formula	space group	system	theory	volume [Å³ per atom]	experimental value
BeCdZn4S2TeSe3	P1	-	GGA-PBEsol	21.9	-
Zr2TaNb5O12	P1	-	MACE-MPA-0+D3(BJ) (machine-learned potential)	14.2	-
Li2PdIn	F-43m	-	GGA-PBEsol	15.7	-
BaSrICl3	R3m	-	r²SCAN	35.5	-
Y2Pt2Sn	Immm	-	GGA-PBEsol	21.4	-
copper gallium sulfide	Cc	-	PET-OMAD-S (machine-learned potential)	18.3	CuGaS2 (I-42d): volume 18.72 Å³/atom (diffraction)
Sr2CdO3	Imm2	+0.8% biaxial strain in the (001) plane	HSE	15.9	-
In2Ga2AsP2Sb	P2	+2% biaxial strain in the (100) plane	HISS	25.7	-
Mg2AuInSe4	Cm	-	SG4	26.2	-
BaLaAg2Sb2	P-3m1	-	GGA-PBEsol	28.1	-
Sr2YAgF8	I4/mmm	-	MS0	15.4	-
BaCaMo2O8	I-4	-	r²SCAN	14.9	-
WO3	P4/nmm	-1.2% biaxial strain in the (100) plane	PET-OMAD-S (machine-learned potential)	13.7	unstrained WO3 (P4/nmm): volume 13.83 Å³/atom (diffraction)
NaLiNb2S4	P-3m1	-	optB88-vdW	17.1	-
ZrPdGe	P6_3mc	-	optB86b-vdW	17.7	-
β-bismuth tetratitanate	-	biaxially strained by +1% in the (001) plane	GGA-PBEsol	12.2	unstrained Bi2Ti4O11 (C2/m): volume 12.24 Å³/atom (diffraction)
NaAgGa2Te4	I-4	-	optB88-vdW	33.0	-
LaPbSbO6	P312	at 10 GPa	GGA-PBEsol	13.8	-
ScPdAgZn	Imm2	-	HSE12s	17.0	-
MgIr2Ga	P4/mmm	biaxially strained by -1.5% in the (100) plane	r2SCAN+rVV10	13.7	-
Na4RaP2	R-3m	-	r2SCAN+D3(BJ)+SOC	25.5	-
Ni2AuGa	P4/mmm	biaxially strained by +1.2% in the (001) plane	r2SCAN-L	13.3	-
IrAsTe	Pmn2_1	biaxially strained by +1% in the (100) plane	GGA-PBEsol	20.6	-
Sc3ZnO	Pm-3m	-	GGA-PBEsol	16.0	-